With r2SCANh, we obtain for triclinic Ca1 In8 Mg15 N32 P8 in P1 a calculated electronic band gap of 3.03 eV. With an optimally tuned hybrid with spin-orbit coupling, we obtain for tetragonal As8 B16 N1 P7 in I-4 a calculated electronic band gap of 1.88 eV. With DFT (PBEsol), we obtain for hexagonal NbB2 a calculated electronic band gap of 0.00 eV. Measurements on NbB2 (P6/mmm) find a band gap of 0 eV (AlB2 type, a metal, no gap). With r2SCANh, we obtain for triclinic Hf1 O40 S8 Sn7 in P-1 a calculated electronic band gap of 4.77 eV. With B3LYP, we obtain for monoclinic Hg7 Mg8 O16 Si1 in C2/m a calculated electronic band gap of 1.48 eV. With G0W0 with spin-orbit coupling, we obtain for cubic Ba2 O6 Te1 Zn1 in Fm-3m a calculated electronic band gap of 3.17 eV. Measurements on Ba2 O6 Te1 Zn1 (12-layer polytype, R-3m) find a band gap of 3.52 eV (powder, UV-visible absorption). With HSEsol, we obtain for Cd3ZnO4 in Pmn21 a calculated electronic band gap of 1.21 eV. Experiment gives Cd3ZnO4 (alloy, Fm-3m) an optical gap of 2.8 eV. With r2SCAN+rVV10, we obtain for tetragonal Cd4 Se1 Te3 in I-42m a calculated electronic band gap of 1.05 eV. With hybrid DFT (HSE06), we obtain for MgSnP2 in I-42d a calculated electronic band gap of 2.14 eV. With r2SCANh, we obtain for monoclinic silver gallium aluminum oxide (Ag8Ga7AlO16) in C2/m a calculated electronic band gap of 1.99 eV. With DD-r2SCANH with spin-orbit coupling, we obtain for monoclinic cadmium zinc oxide (Cd5ZnO6) in C2/m a calculated electronic band gap of 1.49 eV. Experimentally, Cd5ZnO6 (alloy, Fm-3m) has a band gap of 1.09 eV (film, ARPES). Calculations on trigonal thallium gold selenide (Tl4Au6Se5) in P31m with hybrid DFT (HSE06) yield a calculated electronic band gap of 1.55 eV. Calculations on tetragonal F1 Mg2 N1 in I4_1/amd with hybrid DFT (HSE06) yield a calculated electronic band gap of 3.63 eV. With hybrid DFT (HSE06), we obtain for tetragonal gallium aluminum phosphide (Ga3AlP4) in I-42m a calculated electronic band gap of 2.27 eV. With r2SCAN+rVV10, we obtain for KDySe2 in R-3m (remark: 4f levels left out) a calculated electronic band gap of 2.23 eV. With DFT (r2SCAN), we obtain for triclinic F48 In8 Ir1 P7 in P1 (spin-unpolarized) a calculated electronic band gap of 2.47 eV. Calculations on monoclinic beryllium cobalt oxide (Be15CoO16) in Cm with DFT (r2SCAN) yield a calculated electronic band gap of 2.61 eV. With hybrid DFT (HSE06), we obtain for trigonal In1 S3 Si1 in P-31m a calculated electronic band gap of 2.10 eV. With r2SCAN+rVV10, we obtain for Th3P4-type U3Sb4 a calculated electronic band gap of 0.00 eV. With r2SCAN+rVV10, we obtain for tetragonal Au1 In7 Se16 Te4 in I-4 a calculated electronic band gap of 0.14 eV. Calculations on cubic PaTc2Al intermetallic in Fm-3m with DFT (r2SCAN) yield a calculated electronic band gap of 0.00 eV. Calculations on calcium-ferrite-type CaGa2O4 in Pnma with hybrid DFT (HSE06) yield a calculated electronic band gap of 5.16 eV. Calculations on orthorhombic magnesium cadmium zinc selenide (Mg2CdZn2Se5) in Imm2 with G0W0 with spin-orbit coupling yield a calculated electronic band gap of 2.83 eV. Calculations on tetragonal Cr1 H1 O2 Sr1 in P4/mmm with DFT (r2SCAN) yield a calculated electronic band gap of 0.85 eV. With hybrid DFT (HSE06), we obtain for Tl3GeTe3 in P-1 a calculated electronic band gap of 1.04 eV. With r2SCAN+rVV10, we obtain for monoclinic gold niobium selenide (AuNb2Se6) in C2/m a calculated electronic band gap of 0.00 eV. With DFT (r2SCAN), we obtain for Hg in P6/mmm a calculated electronic band gap of 0.00 eV. In experiments on Hg (solid), the band gap is 0 eV (a metal, no gap). With r2SCAN+rVV10, we obtain for cubic neodymium selenide (Nd7Se8) in Fm-3m (remark: 4f levels left out) a calculated electronic band gap of 0.00 eV. Calculations on triclinic Ag16 Cd7 Ge8 Se24 Te8 W1 in P1 with hybrid DFT (HSE06) yield a calculated electronic band gap of 0.50 eV. Calculations on Ca4MnO5 in R-3m with r2SCAN+U yield a calculated electronic band gap of 3.32 eV. Calculations on triclinic silver telluride (AgTe5) in P-1 with hybrid DFT (HSE06) yield a calculated electronic band gap of 0.00 eV. Calculations on KYTe2 in R-3m with r2SCANh yield a calculated electronic band gap of 2.17 eV.